Calculated properties

revTPSS run on Mn2CoSn [F-43m], +2.4% uniaxial strain along [111] finished: calculated band gap = 0.00 eV
DFT-HSE06 run on CGaMo₂ MAX phase, -1% (0001) biaxial strain finished: calculated band gap = 0.00 eV; vs measured: unstrained CGaMo2 (P63/mmc): band gap = 0 eV (a metal, no gap)
r2SCAN+rVV10 run on RhNiMgIn [Pmmm] finished: calculated band gap = 0.00 eV
HSE12 run on monoclinic BiSbSeTe₂ [P2/m, No. 10] finished: calculated band gap = 0.64 eV
DD-RSH-CAM run on tetragonal AlInSb₂ [P4̄m2, No. 115] finished: calculated band gap = 1.08 eV
LAK run on orthorhombic CGeSi₅Sn [Pmm2, No. 25] finished: calculated band gap = 0.00 eV
r2SCAN+D3(BJ) run on orthorhombic AgMgSr₂ [Amm2, No. 38] finished: calculated band gap = 0.00 eV
DFT-r2SCAN run on wurtzite CdSe [P63mc], +0.8% biaxial strain in the (11-20) plane finished: calculated band gap = 1.02 eV; vs measured: unstrained CdSe (P63mc): band gap = 1.8 eV (0 K)
PBEsol+D3(BJ) run on trigonal Cd₂PbSTe₂ [P3m1, No. 156], in the Cd₂HgSTe₂ lattice finished: calculated band gap = 0.99 eV
MS-B86bl run on orthorhombic GaInS₃ [Cmc2₁, No. 36] finished: calculated band gap = 2.21 eV; vs measured: GaInS3 (P61): band gap = 2.73 eV (imaging spectroscopic ellipsometry)
DFT-HSE06 run on Cs4Cu4Te3Se [Cm], -4.5% uniaxial strain along [100] finished: calculated band gap = 2.47 eV
DD-RSH-CAM run on monoclinic BeHgMg₂Te₆Zn₂ [C2, No. 5] finished: calculated band gap = 2.38 eV
SCAN+rVV10 run on rhombohedral Hg₆S₃Se₂Te [R3m, No. 160] finished: calculated band gap = 0.00 eV
revTPSS run on tetragonal SnTeTl₂ [I4̄2d, No. 122] finished: calculated band gap = 0.00 eV
DFT-PBEsol run on aluminum nitride, under uniaxial strain of -1% in the [0001] direction finished: calculated band gap = 4.09 eV; vs measured: unstrained AlN (hexagonal, P63mc): band gap = 5.9 eV (293 K)
LAK run on trigonal S₃TeZr₂ [P3m1, No. 156], +1% (0001) biaxial strain, out-of-plane dimension fixed finished: calculated band gap = 0.00 eV
r2SCAN-L run on W3Nb [Cmcm] finished: calculated band gap = 0.00 eV
DFT-HSE06 run on tetragonal MgSe₃Zn₂ [I4̄m2, No. 119], -3% (001) biaxial strain, out-of-plane dimension fixed finished: calculated band gap = 2.99 eV
DFT-HSE06 run on Nb5Fe [P4/mmm], +1.6% biaxial strain in the (001) plane finished: calculated band gap = 0.00 eV
TASK run on rhombohedral AuInSe₂ [R3̄m, No. 166] finished: calculated band gap = 0.86 eV
DFT-PBEsol run on cubic BiCuGe [F4̄3m, No. 216] finished: calculated band gap = 0.00 eV
DFT-r2SCAN run on TiZnRhGa [I-4m2] (remark: doubtful: the gap is so narrow that the bands may be crossed or inverted) finished: calculated band gap = 0.05 eV
HISS run on trigonal Cu₃Ga₂O₆Sc [P3̄m1, No. 164], in the ScCu₃In₂O₆ lattice finished: calculated band gap = 2.42 eV
DFT-HSE06 run on tetragonal Al₂Au₃Ta [P4/mmm, No. 123] finished: calculated band gap = 0.00 eV